Task: estimate the hybrid DFT (HSE06) result for LaEuO3 [P3m1].
Answer: largest single-site spin moment (m_max) 5.915 μB

Q: What does DFT (PBEsol) give for Hg [P63/mmc, no. 194]?
A: The cell volume per atom is 23.7 A^3/atom.
Measurements on Hg (P21/c) find a volume of 45.13 Å³/atom (diffraction).

Task: estimate the DFT (PBEsol) result for As2Cl12Cs4Mn [R-3m, no. 166].
Answer: largest single-site spin moment (m_max) 4.309 μB

Q: What does RPBE give for AgAu2Sn [F-43m] (on the lattice of AgPd2Sn)?
A: The computed E_gap is 0.00 eV.

Q: What does r²SCAN+rVV10 give for Ag2PdSn [Pm, no. 6] (+1.6% strain applied along the [100] axis)?
A: The density of states N(E) averaged over approximately E_F ± 0.2 eV is 0.341 states/eV per atom, the strain energy per atom is 0.901 meV per atom and the longitudinal stress in uniaxial tension (+) or compression (−) is 1.151 GPa.

Task: estimate the GW (G0W0 from LDA) result for orthorhombic KNbO3 (+2% strain applied along the [100] axis).
Answer: computed smallest direct gap 4.306 eV

Q: What does HSE06@PBE give for antifluorite Cl6K2Pt [Fm-3m, no. 225]?
A: The computed smallest direct gap is 3.203 eV.

Task: estimate the DFT (r2SCAN) result for MgMnO4V [Cmcm, no. 63].
Answer: net spin moment 0.57 μB per atom